DFT results

We ran r2SCAN meta-GGA on Zr₃Si₃N₈ [C2] (at 8 GPa) and found that its length of lattice vector a is 9.157 Å, its length of lattice vector b is 7.302 Å, its c-axis length is 6.623 Å, its D_calc is 4.890 g/cc, its average nearest-neighbor distance is 1.785 Å and its minimum first-shell distance around N is 1.690 Å.
When Mg₅ZnO₆ [P6̄m2] is calculated with GGA-PBE, the cell volume per atom is 11.4 Å³ per atom.
When HfNbTi₂O₈ [Pmmm] is calculated with GGA-PBE (remark: doubtful), the mean density of states in a window of roughly ±0.4 eV centred on EF is 0.330 states/eV per atom and the spin polarisation in the vicinity of the Fermi level is 20.04 %.
We ran PET-MAD-S 1.6 (machine-learned potential) on Zr3Sn3N8 [Imm2] and found that its bulk modulus is 200 GPa.
When an isolated sheet of Zr₂TiS₃Se₃ is calculated with LAK, the conduction band minimum below the vacuum level is 5.28 eV.
When InGa₂AlO₆ [R3] (-3% biaxial strain in the (0001) plane) is calculated with PBE+D3 (remark: doubtful), the harmonic average of the effective mass of holes over crystal directions is 2.170 m_0.
When RuRhAl2 [P4/mmm] (+2% uniaxial strain along [110]) is calculated with GGA-PBE (remark: without LO-TO splitting), the highest-frequency Γ mode without LO–TO splitting is 370 cm^-1.
When BaPbO₃ [Imma] (+1% uniaxial strain along [100]) is calculated with DFT-LDA (remark: doubtful: the k-points may have missed a band edge, or a crossing of bands), the calculated E_gap is 0.25 eV.
We ran PET-OMAD-S (machine-learned potential) on La2AgAl [P4/mmm] (at 6 GPa) (remark: doubtful: it relaxed to a cell whose proportions differ from the given one's by over 8%) and found that its cell volume per atom is 23.1 Å³ per atom.
When antifluorite Rb2S [Fm-3m] (-3% biaxial strain in the (001) plane, other dimensions held) is calculated with r2SCAN meta-GGA (remark: without LO-TO splitting), the highest-frequency Γ mode without LO–TO splitting is 168 cm^-1.
We ran GGA-PBE on CdZn₅O₆ [P4̄m2] and found that its effective mass of electrons is 0.08 m_0.
We ran PBE+U on Ag₆MnO₄ [P4₂/nmc] and found that its formation energy per atom is -0.56 eV per atom.
When AuCuInBi [P3m1] is calculated with PET-OMat-S (machine-learned potential) (remark: without LO-TO splitting), the highest-frequency Γ mode without LO–TO splitting is 186 cm^-1.
When defect chalcopyrite ZnAl₂Se₄ is calculated with r2SCAN meta-GGA (remark: without LO-TO splitting), the highest-frequency Γ mode without LO–TO splitting is 378 cm^-1.
When Ba₂PbTiO₆ [P4/mmm] (at 8 GPa) is calculated with vdW-DF, the cell volume per atom is 14.4 Å³ per atom.
We ran r2SCAN meta-GGA on Ta₅MoN₆ [P6̄m2] and found that its cell volume per atom is 10.7 Å³ per atom.
We ran GGA-PBE on ordered ZnTe₀.₅Se₀.₅ [P4̄m2] (+0.5% biaxial strain in the (100) plane) (remark: doubtful) and found that its orientationally averaged electronic relative permittivity εr,∞ is 8.419.
In experiments on unstrained CsGeI3 (R3m), the volume is 42.79 Å³/atom (293 K, diffraction). We ran GGA-PBEsol on rhombohedral CsGeI₃ (-0.5% biaxial strain in the (11-20) plane) and found that its cell volume per atom is 41.2 Å³ per atom.
When Hf3Bi2S3 [P-62m] is calculated with PET-OMAD-S (machine-learned potential), the single-crystal elastic constant C44 is 37.67 GPa.
We ran GGA-PBEsol on ZnSnPBi [I2₁2₁2₁] and found that its cell volume per atom is 27.5 Å³ per atom.
When TiRu₂Al [Fm3̄m] (on the lattice of TiNi2Al) is calculated with MACE-MPA-0 (machine-learned potential), the G_VRH is 148.0 GPa, the VRH Young's modulus is 389.8 GPa, the single-crystal elastic constant C11 is 587.2 GPa, the single-crystal elastic constant C12 is 238.0 GPa, the single-crystal elastic constant C44 is 132.6 GPa and the Poisson's ratio νH in the Hill approximation is 0.317.
When CoNiSi2 [P4/mmm] (-2.4% biaxial strain in the (100) plane) is calculated with DFT-LDA, the cell volume per atom is 10.4 Å³ per atom.
We ran r2SCAN meta-GGA on W3Mo2Si10 [Fmmm] (remark: doubtful: it includes the strain energy of another functional's geometry) and found that its formation energy per atom is -0.37 eV per atom.
We ran vdW-DF2 on HfGeO4 [Pmn21] (on the lattice of HfTiO4) and found that its effective mass of electrons is 0.68 m_0.
When ZnS [P3m1] is calculated with DFT-LDA (remark: doubtful: it includes the strain energy of another functional's geometry), the energy per atom referenced to the P63/mmc structure is 69.73 meV per atom.
We ran GGA-PBE on MnFePd₆ [P4/mmm] and found that its formation energy per atom is -0.17 eV per atom.
When Li₂PbSi [P6₃/mmc] (at 1 GPa) is calculated with GGA-PBEsol, the cell volume per atom is 21.1 Å³ per atom.
When TiIrPd2Si4 [Pm] (+2% biaxial strain in the (001) plane, other dimensions held) is calculated with GGA-PBEsol, the mean density of states in a window of roughly ±0.2 eV centred on EF is 0.306 states/eV per atom, the strain energy per atom is 13.18 meV per atom and the average in-plane stress (tensile positive) is 7.210 GPa.
We ran revPBE on FeZnO₂ [C2/m] (on the lattice of FeNiO2) and found that its net magnetic moment μ is 0.00 μB per atom.
When NaHNb₂O₆ [R3] is calculated with SevenNet-0 (machine-learned potential) (remark: without LO-TO splitting), the highest-frequency Γ mode without LO–TO splitting is 1375 cm^-1.
When CaZn₂P₂ [P3̄m1] (+0.75% biaxial strain in the (11-20) plane) is calculated with PBE+D3, the calculated lowest direct bandgap is 1.070 eV.
Experimentally, LaCoO3 (Pm-3m) at ambient pressure has a volume of 11.15 Å³/atom (diffraction). We ran GGA-PBEsol on cubic LaCoO₃ (at 10 GPa) (remark: doubtful) and found that its cell volume per atom is 10.4 Å³ per atom.